Simulation summary

DFT-HSE06 gives ZnAl2S4 (Fd-3m) a computed bandgap energy of 3.4 eV. Experiment gives it a band gap of 3.5 eV (single crystal, 300 K, optical absorption edge).
derived from a search for surface states (r2SCAN+rVV10) gives Au2 Cd1 Ge1 Se2 Te2 (C2, monoclinic) (remark: may differ on a face or cut of like energy) a fraction of the bulk semilocal band gap retained at the surface of 92 %.
DFT-r2SCAN predicts that Li2 O5 Si2 (Ccc2, orthorhombic) has a bulk modulus K of 83 GPa.
r2SCAN+U gives Co2 O8 Te3 (C2/c, monoclinic) a computed direct gap E$_{g}$^dir of 3.23 eV.
r2SCAN+rVV10 gives Ga1 La1 Zn1 (P6$_{3}$mc, hexagonal) a net magnetization of 0.0 μB per atom.
r2SCANh predicts that Rb2Zn5As4 (Cmcm) has a net magnetization of 0.0 μB per atom.
DFT-r2SCAN gives Cu1 Sc2 Se1 (Cmcm, orthorhombic) (remark: another defect is cheaper) an energy cost of the most favourable interchange of two atoms of different species of 2.80 eV.
DFT-r2SCAN gives the (10-1) surface of LaBi3Te6 (P21/m) a γ$_{surf}$ of 0.2 J/m2.
DFT-r2SCAN gives Ca5Ag3 (I4/mcm) a cell volume per atom of 30 Å³ per atom. Experiment gives it a volume of 30.32 Å³/atom (diffraction).
DFT-r2SCAN gives Al3 Zr2 (Cmmm, orthorhombic) (remark: the magnetic order is undecided) a net magnetization of 0.1 μB per atom.
DFT-r2SCAN predicts that the (211) face of Au32 S15 Te1 (P$\bar{4}$3m, cubic) (remark: may be polar) has a γ$_{surf}$ of 0.6 J/m2.
DFT-r2SCAN predicts that Pt2 Si2 Sn1 (P6$_{3}$/mmc, hexagonal) has a heat of formation of -0.6 eV atom⁻¹.
DFT-r2SCAN predicts that the (110) face of Hf2 Sb3 Zn1 (P$\bar{4}$m2, tetragonal) has a γ$_{surf}$ of 1.0 J/m2.
DFT-r2SCAN gives a neutral vacancy on the oxygen sublattice (VO) in Ba3 O7 Ru2 (I4/mmm, tetragonal) a M$_{tot}$(with vacancy) − M$_{tot}$(pristine) of 1.28 Bohr magnetons.
DFT-HSE06 predicts that tetragonal CdP$_{2}$ has a computed direct gap E$_{g}$^dir of 2.31 eV. As measured, it has a band gap of 2.02 eV (single crystal, 293 K).
DFT-HSE06 gives Cu4 O32 Rh3 S8 Sc1 (C2/m, monoclinic) a net magnetization of 0.0 μB per atom.
DFT-HSE06 gives Ag1 Ba1 F1 Se1 (P4/nmm, tetragonal) a computed bandgap energy of 2.3 eV.
an estimate of Ce³⁺'s light (PBEsol ΔSCF and a learned potential's force constants) gives Ca2Al2O5 (Ima2) an estimated ΔE$_{Stokes}$(Ce³⁺) of 0.80 eV and an estimated spectral width of each of the two luminescence bands of trivalent cerium at 300 K of 360 meV.
DFT-r2SCAN gives Ba1 O13 S4 (C2/c, monoclinic) a cell volume per atom of 15 Å³ per atom.
DFT-r2SCAN gives N3 Ti4 Zn1 (P6$_{3}$/mmc, hexagonal) (anion: N) an energy change on hydrolysis to give NH$_{3}$ of -1.64 eV per H₂O.
r2SCAN+rVV10 gives Pb2 S1 Se1 (R$\bar{3}$m, rhombohedral) a ρ of 7.91 g cm⁻³, a decomposition energy (negative if stable) of 4 meV atom⁻¹ and an E$_{coh}$ per atom of 3.66 eV atom⁻¹.
DFT-r2SCAN gives K2 O6 S2 (P321, trigonal) a high-frequency dielectric constant ε$_{∞}$ (r2SCAN) of 2.19.
r2SCAN+rVV10 predicts that Bi24TcAs7S48 (P1) (remark: the magnetic order is undecided) has a maximum on-site magnetic moment of 1.21 Bohr magnetons, a J$_{s}$ of 0.01 T and an energy gain of the FM state over the most stable alternative spin configuration of -1 meV per magnetic atom.
DFT-r2SCAN gives Os1 Si1 Zr1 (P$\bar{6}$2m, hexagonal) (no spin) a heat of formation of -0.9 eV atom⁻¹.
DD-r2SCANH with spin-orbit coupling gives CuZn3InS5 (C2221) a computed bandgap energy of 2.3 eV.
learned potential, on a structure that it relaxed and DFT didn't gives the (510) face of N2 Zr5 (C2/c, monoclinic) an E$_{ads}$(H) from an ML potential on its own relaxed geometry without DFT relaxation of -1.33 eV.
DFT-HSE06 predicts that Zr3O3N2 (Cmcm) has a computed direct gap E$_{g}$^dir of 4.24 eV, a ρ of 5.11 g cm⁻³ and a decomposition energy (negative if stable) of -12 meV atom⁻¹.
the study of a defect in HSE06 (with r2SCAN+rVV10's lattice and size correction) gives a bromine dopant on a selenium site (BrSe) in In2 Se2 Sr1 Te2 (Cccm, orthorhombic) a defect acceptor charge transition level (CTL) relative to E$_{V}$ from the HSE06 hybrid functional of 1.83 eV, a HSE06 energy separation between the deepest defect level and the nearest band edge of 0.35 eV and a Br donor level below the conduction band minimum (HSE06) of 0.35 eV.
DFT-r2SCAN predicts that LaSb3O9 (P21/m) has a bulk modulus K of 141 GPa.
DFT-r2SCAN predicts that Cu1 Ni2 Ti1 (Pmmn, orthorhombic) (remark: −2.07 eV on another face) has a r2SCAN-calculated chlorine adsorption energy ΔE_Cl of -1.655 eV.
r2SCAN+rVV10 gives As7 In8 P1 (F$\bar{4}$3m, cubic) a cell volume per atom of 28 Å³ per atom.
DFT-r2SCAN gives a dilute Sb solute in N9 Sc1 Ti9 (P$\bar{1}$, triclinic) a solution energy of Sb of 6.09 eV, an E$_{sol}$(Sb) at the solubility limit of 6.88 eV and a change in crystal volume on incorporating a single antimony impurity of 7.4 Å3.